1. CsRb3H4 (Pm-3m): PBEsol static dielectric constant 9.8
2. (0 0 1) rutile-type OsO2 surface, 6.4-Å-thick slab: LDA work function 4.47 eV
3. Sr2HfZrO6 (Pmna): PBE (remark: doubtful: it includes the strain energy of another functional's geometry) formation energy -3.30 eV per atom
4. HfZrP2Cl2 (Pm): PBE+D3(BJ) volume 22.8 Å³ per atom
5. (1 1 0) Cr3Si surface (Fm-3m), 8.0-Å-thick slab: PBEsol (remark: doubtful) surface energy 2.77 J/m²
6. alpha-BeBr2: LDA (remark: doubtful: it includes the strain energy of another functional's geometry) formation energy -1.29 eV per atom; vs experiment: formation enthalpy -353.5 kJ/mol (298.15 K)
7. Sc3AlN4 (R-3m): r2SCAN volume 10.7 Å³ per atom
8. Ge2Si3 (R3m), neutral missing Ge atom (site 1 of 4), Ge-rich environment, 40 atoms per supercell: r2SCAN (remark: doubtful: it includes the strain energy of another functional's geometry) formation energy 3.83 eV
9. alpha-WSi2, In atom occupying a Si lattice site, 1 of 18 replaced: LDA (remark: doubtful) density of states within about 0.4 eV of the Fermi level 0.183 states/eV per atom
10. GeSb2Se2Te2 (R3m), 2D slab, number of layers: 2: HSE06 (remark: doubtful: the step to a band edge, which was taken from another method's bands, may not hold here) work function 3.90 eV
11. SnGeSc2Te5 (Cm): PW91 (remark: doubtful: it includes the strain energy of another functional's geometry) energy of mixing from Ge2Sc2Te5 and Sn2Sc2Te5 in the Cm structure 3.359 meV/atom
12. LuScTa2O8 (P2), Nb atom occupying a Ta lattice site (site 1 of 2), 1 of 4 replaced: PBE (remark: doubtful) substitution energy 0.70 eV
13. MgZnO2 (Pmmn): PBE theoretical smallest direct gap 2.030 eV; vs experiment: MgZnO2 (alloy, P63mc): band gap 4.5 eV (film)
14. tetragonal FeTe, 2D slab, number of layers: 4: rev-vdW-DF2 mean distance to the nearest neighbour 2.561 Å, height between the outermost atoms 23.28 Å, mean spacing of the layers 6.533 Å
15. HfZrC2 (R-3m), F atom occupying a C lattice site, doped with 25% fluorine: PBE density of states within about 0.4 eV of the Fermi level 0.384 states/eV per atom
16. NbVO4 (I4_1md): PBE+U magnetic moment 0.33 μB per atom
17. Hf2CN (P-3m1), neutral antisite C on the N sublattice, 36-atom supercell, elemental reference states: SCAN (remark: doubtful: it includes the strain energy of another functional's geometry) formation energy 2.18 eV
18. Sn3GeO8 (Pmmm): r2SCAN lattice constant a 3.133 Å, lattice constant b 6.595 Å, lattice constant c 6.663 Å
19. M'-YTaO4 (P2/c), H atom occupying an O lattice site (3-fold site), 1 of 16 replaced: PBEsol lattice constant a 5.108 Å, lattice constant b 5.418 Å, lattice constant c 5.281 Å, mean distance from the doped site to its nearest neighbour 1.891 Å, change in volume per atom -0.326 %
20. hafnon (HfSiO4), (1 1 0) facet, 9.3-Å-thick slab: PBE0@PBE electron affinity 2.51 eV
21. KNaTa2O6 (R3): BLYP electron effective mass 3.28 electron masses
22. GeSnO4 (Cmmm): revTPSS (remark: doubtful: it includes the strain energy of another functional's geometry) formation energy -1.70 eV per atom
23. RuNiSi2 (P21): MACE-MPA-0 (machine-learned potential) lowest optical phonon at the zone centre (negative if imaginary) 105.6 cm⁻¹
24. (0 0 1) HfTi2N3 surface (Immm), 4.6-Å-thick slab: PBEsol work function 3.52 eV
25. InGaSSe (P6_3mc): MACE-MPA-0+D3(BJ) (machine-learned potential) lowest optical phonon at the zone centre (negative if imaginary) 20.21 cm⁻¹
26. rock-salt AlN, Sn atom occupying an Al lattice site, 1 of 16 replaced: PBE lattice constant a 4.140 Å, mean distance from the doped site to its 6 nearest neighbours 2.212 Å, change in volume per atom 5.474 %
27. rock-salt InN (Fm-3m), (001) surface, 9.4 Å film: PBE (remark: doubtful) density of states within about 0.2 eV of the Fermi level 0.082 states/eV per atom
28. (10-10) AlVC2 surface (P6_3mc), 5.7-Å-thick slab: PBEsol surface energy 1.66 J/m²
29. Ti2Pt2GeSi (R3m), (11-20) surface, 4.2 Å film: PBEsol mean distance to the nearest neighbour 2.432 Å, distance between the film's outermost nuclei 2.325 Å, shortest distance between two atoms 2.394 Å
30. (0 1 0) TaNbAsP surface (Imm2), 5.2-Å-thick slab: PBE mean distance to the nearest neighbour 2.507 Å, distance between the film's outermost nuclei 3.593 Å, shortest distance between two atoms 2.450 Å
31. NaTaO3 (Cmcm): CHGNet 0.3.0 (machine-learned potential) volume 17.2 Å³ per atom; vs experiment: NaTaO3 (Pnma): volume 11.74 Å³/atom (diffraction)
32. (0 1 0) YSc2AlN4 surface (Cm), 7.9-Å-thick slab: HSE06 ionization energy 3.76 eV